Calculated properties

According to EAM (force field), orthorhombic Mo₂Pt₃Pd (space group Pmm2, no. 25) (+2% equibiaxial strain in (001)) has a volume of 16 Å³ per atom.

According to GGA-PBE, monoclinic In₃GaP₃Sb (space group Pm, no. 6) (remark: doubtful: it includes the strain energy of another functional's geometry) has an energy of formation of -0.2 eV per atom.

At the r²SCAN level, zinc-blende AlAs (space group F4̄3m, no. 216) (-3% equibiaxial strain in (001)) (remark: without LO-TO splitting) shows a top optical phonon of 377 cm⁻¹. Measurements on unstrained AlAs (zinc blende, F-43m) find a highest zone-centre phonon of 363 cm⁻¹ (Raman).

According to r²SCAN, cubic Ag₂AuSn (space group F4̄3m, no. 216) (in the Li₂AuSn lattice) has a density of states within about 0.2 eV of the Fermi level of 0.220 states/eV per atom and a mean Fermi velocity of 11.56 10⁵ m/s.

At the rev-vdW-DF2 level, trigonal SnBi₄Te₇ (space group P3̄m1, no. 164) (-1.5% equibiaxial strain in (0001)) shows a lattice constant a of 4.372 Å, a lattice constant c of 24.55 Å, a density of 7.553 g/cm³, a mean distance to the nearest neighbour of 3.111 Å, a shortest distance from Bi to its first shell of neighbours of 3.073 Å and a longest distance from Bi to its first shell of neighbours of 3.269 Å. Measurements on unstrained SnBi4Te7 (trigonal, P-3m1) find a = 4.404 Å.

At the MACE-MPA-0 (machine-learned potential) level, MnFePtPd (space group P4mm) (remark: not the ground state) shows a volume of 15 Å³ per atom.

According to LDA, rutile MoO₂ (space group P4₂/mnm, no. 136) has a net moment of 0.5 μB per atom.

At the rigid-ion Morse (force field) level, tetragonal Ba₂ZrSnO₆ (space group P4/mmm, no. 123) (ordering with P4/mmm symmetry, 33% of pairs unlike) shows a volume of 14 Å³ per atom.